Simulation summary

We ran HSE06@PBE on the (010) surface of GaAl3S6 (Cm) (5.4 Å film) and found that its electron affinity is 3.77 eV.
When the (001) surface of TiGe2O6 (C2) (5.8 Å film) is calculated with GGA-PBEsol, the ionization energy is 7.30 eV.
We ran r2SCAN+rVV10 on the (100) face of ordered PbTe0.25S0.25Se0.5 (I4/mmm, No. 139) (9.2 Å thick) and found that its electron affinity is 3.70 eV.
We ran LAK on NbWC2 (P4/mmm, No. 123) and found that its density of states within about 0.4 eV of the Fermi level is 0.400 states/eV per atom.
When a neutral missing N atom in BN (Cmc21, No. 36) (-3% biaxial strain in the (10-10) plane, 32-atom supercell) is calculated with GGA-PBEsol, the net spin moment of the cell is 0.999 μB and the largest spin moment on one atom is 0.206 μB.
When the (111) face of L12 Ni3Pd (8.4 Å thick) is calculated with GGA-PBE, the net moment is 0.63 μB/atom.
We ran r2SCANh on HgZnSeS (P3m1) and found that its calculated band gap is 0.75 eV.
We ran GGA-PBE on the (010) face of Ca2PdCd (Amm2, No. 38) (6.2 Å thick) and found that its density of states within about 0.2 eV of the Fermi level is 0.488 states/eV per atom.
When the (100) face of BeCdSn2P4 (I-4, No. 82) (11.3 Å thick) is calculated with HSE06@PBE, the calculated band gap is 1.49 eV.
We ran MACE-MPA-0+D3(BJ) (machine-learned potential) on Cd substituting for Al in GaAlO3 (P-1) (1 in 6) and found that its substitution energy is 6.59 eV.
When a (010)-oriented film of PtGe (thickness ≈ 7 Å, Pd substituted for the outermost Pt) is calculated with GGA-PBEsol, the work function is 4.66 eV.
We ran HSEsol on a sheet of SnSSe (P3m1) (3 layers) and found that its calculated band gap is 1.34 eV. As measured, SnSSe (alloy, P-3m1) has a band gap of 1.59 eV (nanostructure, diffuse reflectance).
When ZrZn3 (P63/mmc, No. 194) is calculated with MACE-MPA-0 (machine-learned potential), the energy of formation is -0.29 eV/atom.
We ran WC on a nanosheet of MoSeS (remark: doubtful) and found that its electron affinity is 4.23 eV.
When the (100) face of Ca4P2O (I4/mmm, No. 139) (6.7 Å thick) is calculated with GGA-PBEsol, the work function is 3.17 eV.
When a nanosheet of CdI2-type FeBr2 (thickness 1 layer) is calculated with r2SCAN+rVV10, the density of states within about 0.2 eV of the Fermi level is 0.841 states/eV per atom, the spin polarisation near the Fermi level is -100 % and the largest spin moment on one atom is 3.580 μB.
We ran GGA-PBE on the (11-20) face of WC-type NbN (P-6m2, No. 187) (10.3 Å thick) and found that its surface energy is 2.85 J/m2.
When a nanosheet of TiSnS2Se2 (C2/m, No. 12) (thickness 1 layer) is calculated with r²SCAN (remark: doubtful: it includes the strain energy of another functional's geometry), the energy of formation is -0.85 eV/atom.
We ran GGA-PBEsol on Zn substituting for Ga (site 2 of 5) in Ga5Al2As7 (Cm) (1 in 15) and found that its lattice constant a is 6.964 Å, its lattice constant b is 4.019 Å, its lattice constant c is 23.04 Å, its mean distance from the doped site to its 4 nearest neighbours is 2.429 Å and its change in volume per atom is -0.278 %.
When a (110) film of GaN (about 8 Å thick, with Al for the outermost Ga) is calculated with LDA, the ionization energy is 5.56 eV.
When the (11-20) face of ordered AlP0.4As0.6 (R3m, No. 160) (5.9 Å thick) is calculated with r²SCAN, the mean distance to the nearest neighbour is 2.383 Å, the distance between the film's outermost nuclei is 4.472 Å and the shortest distance between two atoms is 2.311 Å.
We ran HSE06 on a nanosheet of BiSbSeTe2 (R3m, No. 160) (2-layer slab) and found that its calculated band gap is 0.68 eV.
We ran GGA-PBE on the (010) face of Ge2SiN4 (P21/m, No. 11) (7.6 Å thick) and found that its electron affinity is 4.96 eV.
We ran GGA-PBEsol on ThB6 (Pm-3m) and found that its density of states within about 0.2 eV of the Fermi level is 0.226 states/eV per atom.